Computed values

Q: What does HSE06 give for KBeP$_3$O$_9$ (space group P2$_1$2$_1$2$_1$, no. 19)?
A: The calculated minimum direct band gap is 7.65 eV.

Q: What does HSE06+D3 give for SnGeTe$_2$ (space group R3m, no. 160)?
A: The calculated minimum direct band gap is 0.68 eV, the ρ is 6.33 g/cc and the signed distance to the hull of all other phases (positive above) is 18 meV per atom.

Q: What does HSE06 give for K$_2$Ge$_2$Se$_3$ (space group C2/m, no. 12)?
A: The calculated minimum direct band gap is 1.18 eV and the calculated band gap in the presence of spin-orbit coupling is 0.84 eV.

Q: What does r²SCAN give for alpha-terbium metaborate (remark: 4f levels left out)?
A: The calculated minimum direct band gap is 6.51 eV.

Q: What does HSE06 give for Na$_2$MgSiS$_4$ (space group C2/c, no. 15)?
A: The calculated minimum direct band gap is 3.88 eV.

Q: What does r²SCAN give for c-boron nitride?
A: The calculated minimum direct band gap is 9.52 eV.
Experimentally, BN (hexagonal (h-BN), P63/mmc) has a smallest direct gap of 6.4 eV (film, 300 K, photocurrent spectroscopy).

Q: What does HSE06 give for Cs$_2$NiSe$_{16}$ (space group P4$_2$/nbc, no. 133)?
A: The calculated minimum direct band gap is 1.80 eV.

Q: What does HSE06 give for BaCu$_2$O$_4$ (space group Cmmm, no. 65)?
A: The calculated minimum direct band gap is 3.10 eV, the ρ is 4.95 g/cc and the signed distance to the hull of all other phases (positive above) is -16 meV per atom.

Task: estimate the HSE06 result for BeGe$_4$O$_9$ (space group C2/m, no. 12).
Answer: calculated minimum direct band gap 4.35 eV, calculated band gap in the presence of spin-orbit coupling 4.33 eV, ρ 5.73 g/cc and signed distance to the hull of all other phases (positive above) 19 meV per atom

Q: What does HSE06 give for Ag$_3$NbSe$_4$ (space group P$\bar{4}$3m, no. 215)?
A: The calculated minimum direct band gap is 2.57 eV.

Q: What does HSE06 give for CsInWO$_4$BrCl (space group C2/m, no. 12)?
A: The calculated minimum direct band gap is 4.55 eV, the calculated band gap in the presence of spin-orbit coupling is 4.41 eV, the ρ is 4.61 g/cc and the signed distance to the hull of all other phases (positive above) is -5 meV per atom.

Task: estimate the HSE06 result for YMg(CN$_2$)N (space group R3m, no. 160).
Answer: calculated minimum direct band gap 4.65 eV